Benchmark for Cs12NbIn6As9 (P-1)

Density: calculated: r2SCAN+rVV10 4.98 g/cm³ | measured: 4.952 g/cm³ (triclinic, calculated from X-ray cell)
Volume: calculated: r2SCAN+rVV10 36.36 Å³/atom | measured: 36.54 Å³/atom (293 K, diffraction)